We ran PBEsol on HfNbN2 (space group P3m1) and found that its length of lattice vector a is 3.021 angstrom and its cell parameter along the c axis is 5.492 angstrom.
When Co₂PtNi (space group Pmmm) is calculated with PBEsol, the length of lattice vector a is 2.580 angstrom, the lattice constant b is 3.585 angstrom and the cell parameter along the c axis is 5.082 angstrom.
When CsRbGeF₆ (space group F4̄3m) is calculated with PBE, the length of lattice vector a is 8.987 angstrom.
We ran PBE on a substitutional Bi impurity at the Ge site (Bi_Ge) (site 5 of 5) in Ni₈Ge₅Si₃ (space group Pm) (1 of 10 replaced) and found that its length of lattice vector a is 5.361 angstrom, its lattice constant b is 3.469 angstrom, its cell parameter along the c axis is 11.67 angstrom, its average bond length at the dopant site (6 nearest neighbors) is 2.603 angstrom and its relative variation of the volume per atom is 3.081 %.
When a substitutional S impurity at the P site (S_P) (site 3 of 6) in Ga₅BP₆ (space group P3m1) (1 of 18 replaced) is calculated with r2SCAN, the length of lattice vector a is 3.748 angstrom, the cell parameter along the c axis is 18.62 angstrom, the average bond length at the dopant site (4 nearest neighbors) is 2.413 angstrom and the relative variation of the volume per atom is 0.330 %.
We ran LDA on a substitutional C impurity at the N site (C_N) (site 2 of 2) in phenacite-type germanium(IV) nitride (C doping level: 12.5%) and found that its length of lattice vector a is 8.150 angstrom, its cell parameter along the c axis is 3.047 angstrom, its average bond length at the dopant site (3 nearest neighbors) is 1.908 angstrom and its relative variation of the volume per atom is 2.175 %.
When 1T-CrTe2 (space group P-3m1) is calculated with rev-vdW-DF2, the length of lattice vector a is 3.794 angstrom and the cell parameter along the c axis is 6.070 angstrom. When CrTe2 (P-3m1) is measured, a = 3.79, c = 6.1 Å (1T, quoted from earlier experiment).
When a substitutional O impurity at the N site (O_N) (next to 1 Hf and 5 Ti) in Hf₂Ti₃N₅ (space group I4/mmm) (O doping level: 20%) is calculated with PBEsol, the length of lattice vector a is 3.078 angstrom, the cell parameter along the c axis is 21.67 angstrom, the average bond length at the dopant site (6 nearest neighbors) is 2.175 angstrom and the relative variation of the volume per atom is 0.245 %.
We ran PBEsol on CuSn₄ (space group Ccce) and found that its length of lattice vector a is 6.290 angstrom, its lattice constant b is 11.82 angstrom, its cell parameter along the c axis is 6.280 angstrom, its theoretical density is 7.662 g cm⁻³, its mean nearest-neighbour distance is 2.754 angstrom and its smallest interatomic separation is 2.754 angstrom.
We ran PBE on a substitutional Li impurity (Li_Si) in c-elemental silicon (1 of 32 replaced) and found that its length of lattice vector a is 5.483 angstrom, its average bond length at the dopant site (4 nearest neighbors) is 2.498 angstrom and its relative variation of the volume per atom is 0.795 %.
We ran PBEsol on a substitutional As impurity at the Ge site (As_Ge) (site 1 of 6) in SnSi₅Ge₆ (space group P3m1) (1 of 24 replaced) and found that its length of lattice vector a is 4.004 angstrom, its cell parameter along the c axis is 19.45 angstrom, its average bond length at the dopant site (4 nearest neighbors) is 2.457 angstrom and its relative variation of the volume per atom is 0.196 %.
When TaMoS₂Se₂ (space group Cm) is calculated with PBE+D3(BJ), the length of lattice vector a is 12.23 angstrom, the lattice constant b is 3.299 angstrom, the cell parameter along the c axis is 5.705 angstrom, the theoretical density is 7.249 g cm⁻³, the mean nearest-neighbour distance is 2.463 angstrom and the lattice parameter β (conventional cell) is 96.68 deg.
We ran PBEsol on Si substituting for In (site 1 of 2) in In2GaAl2P5 (space group R3m) (1 in 8) and found that its length of lattice vector a is 3.967 angstrom, its cell parameter along the c axis is 48.24 angstrom, its average bond length at the dopant site (4 nearest neighbors) is 2.286 angstrom and its relative variation of the volume per atom is -1.682 %.
When Fe₂PtPdNi₈ (space group Pm) is calculated with PBE, the length of lattice vector a is 5.142 angstrom, the lattice constant b is 3.601 angstrom, the cell parameter along the c axis is 8.106 angstrom, the theoretical density is 10.26 g cm⁻³, the mean nearest-neighbour distance is 2.476 angstrom and the lattice parameter β (conventional cell) is 107.8 deg.
When a substitutional Hg impurity at the Na site (Hg_Na) in eitelite Na₂MgC₂O₆ (1 of 8 replaced) is calculated with r2SCAN, the length of lattice vector a is 4.963 angstrom, the cell parameter along the c axis is 16.42 angstrom, the average bond length at the dopant site (6 nearest neighbors) is 2.666 angstrom and the relative variation of the volume per atom is 3.195 %.
When a substitutional As impurity at the Te site (As_Te) in a sheet of Y₂Te₂Se (1 of 14 replaced) is calculated with PBEsol, the length of lattice vector a is 4.170 angstrom, the vertical height h between the lowest and highest atoms is 6.948 angstrom, the average bond length at the dopant site (3 nearest neighbors) is 2.710 angstrom and the relative variation of the area per atom is -1.428 %.